- La2Ru4GeSb3 (P-4m2, #115): PBEsol volume 20.5 Å³ per atom
- Cd6SSeTe4 (P3m1, #156): MACE-MPA-0 (machine-learned potential) volume 33.9 Å³ per atom
- Pd5Au4 (C2/m, #12): PBEsol volume 15.6 Å³ per atom
- SrCrO2 (P4/mmm, #123), under biaxial strain of -1% in the (100) plane: optPBE-vdW volume 13.6 Å³ per atom
- TiMoTaC3 (P3m1, #156), under 4 GPa pressure: PBEsol volume 10.2 Å³ per atom
- WAl5 (R32, #155), under biaxial strain of -1% in the (10-10) plane: HSE06 volume 15.0 Å³ per atom
- Hf3ZrIn2C2 (P-3m1): r2SCAN volume 17.7 Å³ per atom
- Ba2In7Sn (P-4m2, #115), under 0.5 GPa pressure: PBEsol volume 29.1 Å³ per atom
- CaLaGa4 (F-43m): r2SCAN volume 21.0 Å³ per atom
- Ba2CoCuN2 (Pmmm, #47): MACE-MPA-0 (machine-learned potential) volume 19.3 Å³ per atom
- Cd6S5Te (R3, #146), -0.5% axial strain in the [1-100] direction: HSE06 volume 27.0 Å³ per atom
- Ta3WCo8 (R3m, #160), FM state: r2SCAN (remark: doubtful) volume 12.7 Å³ per atom
- delafossite LaCuO2, under biaxial strain of +0.8% in the (10-10) plane: PET-OMat-S (machine-learned potential) volume 18.4 Å³ per atom [lab value: unstrained LaCuO2 (R-3m): volume 18.10 Å³/atom (diffraction)]
- VRe (Imma): HSE03 volume 13.7 Å³ per atom
- CuPtNi2Al2 (Amm2, #38), -1.6% axial strain in the [001] direction: EAM (force field) volume 13.2 Å³ per atom
- Sr2OsZnO6 (C2/m, #12): r2SCAN volume 12.4 Å³ per atom
- Ca4PbSeI2 (P2/m): optB88-vdW volume 33.3 Å³ per atom
- Sn2Ge2Si3 (R3m, #160): PBEsol volume 24.6 Å³ per atom
- Al7PAs2Sb4 (R3m): r²SCAN+D4 volume 25.9 Å³ per atom
- Zn3CdHgSeTe4 (Pm, #6): PBEsol volume 29.3 Å³ per atom
- YGaGe (P63/mmc, #194): r2SCAN volume 20.5 Å³ per atom
- Sr3BiO6 (R-3, #148), -0.5% axial strain in the [0001] direction: r2SCAN volume 16.5 Å³ per atom
- K2Sn4SeS7 (P1, #1): r2SCAN volume 30.3 Å³ per atom
- Cu3AgGa2Al2Te8 (C2, #5), under biaxial strain of -0.8% in the (001) plane: r2SCAN volume 27.9 Å³ per atom